Calculated properties

CrO6ScTe (space group P321, No. 150) by DFT-r2SCAN (remark: the magnetic order is undecided) => maximum on-site magnetic moment 2.43 μ_B, magnetization 0.12 T, E(lowest non-FM order) − E(FM) -6 meV per magnetic atom
BaGdKMo3O12 (space group Cc, No. 9) by r²SCAN+U (remark: the magnetic order is undecided) => maximum on-site magnetic moment 6.89 μ_B, magnetization 0.00 T, E(lowest non-FM order) − E(FM) 0.0 meV per magnetic atom
12R-F6FeLiRb2 (space group R-3m, No. 166) by r²SCAN+U (remark: the magnetic order is undecided) => maximum on-site magnetic moment 4.10 μ_B, magnetization 0.00 T, E(lowest non-FM order) − E(FM) 0.0 meV per magnetic atom
GaCrTeO6 (space group P42nm) by DFT-r2SCAN => maximum on-site magnetic moment 2.39 μ_B, magnetization 0.00 T, E(lowest non-FM order) − E(FM) -2 meV per magnetic atom
Ca2AlCrO5 (space group Ima2) by r²SCAN+U => maximum on-site magnetic moment 2.35 μ_B, magnetization 0.00 T, E(lowest non-FM order) − E(FM) -85 meV per magnetic atom
Ag2ZnMnO4 (space group P2/c) by r²SCAN+U => maximum on-site magnetic moment 2.71 μ_B, magnetization 0.00 T, E(lowest non-FM order) − E(FM) -3 meV per magnetic atom
MnNiP (space group Pnma, No. 62) by DFT-r2SCAN => maximum on-site magnetic moment 3.45 μ_B, magnetization 0.00 T, magnitude of the spin polarisation P at the Fermi energy 0.00 %, E(lowest non-FM order) − E(FM) -60 meV per magnetic atom
GdO6SbTi (space group P312, No. 149) by r²SCAN+U (remark: the magnetic order is undecided) => maximum on-site magnetic moment 6.88 μ_B, magnetization 0.71 T, E(lowest non-FM order) − E(FM) 0.0 meV per magnetic atom
Mn (space group Im-3m, No. 229) by OFR2 => maximum on-site magnetic moment 1.46 μ_B, magnetization 0.00 T, magnitude of the spin polarisation P at the Fermi energy 0.00 %, E(lowest non-FM order) − E(FM) -44 meV per magnetic atom; vs measured: Mn (I-43m): ordered moment 1.9 μB (for Mn)
Nb2O6Sc (space group P4_2/mnm, No. 136) by r²SCAN0 => maximum on-site magnetic moment 0.46 μ_B, magnetization 0.11 T
TmCoGe (space group Pnma) by DFT-r2SCAN (remark: 4f moments left out) => maximum on-site magnetic moment 1.17 μ_B, magnetization 0.00 T, magnitude of the spin polarisation P at the Fermi energy 0.00 %, E(lowest non-FM order) − E(FM) -62 meV per magnetic atom
V2O3F (space group Cmcm) by r²SCAN+U => maximum on-site magnetic moment 1.46 μ_B, magnetization 0.55 T, E(lowest non-FM order) − E(FM) 5 meV per magnetic atom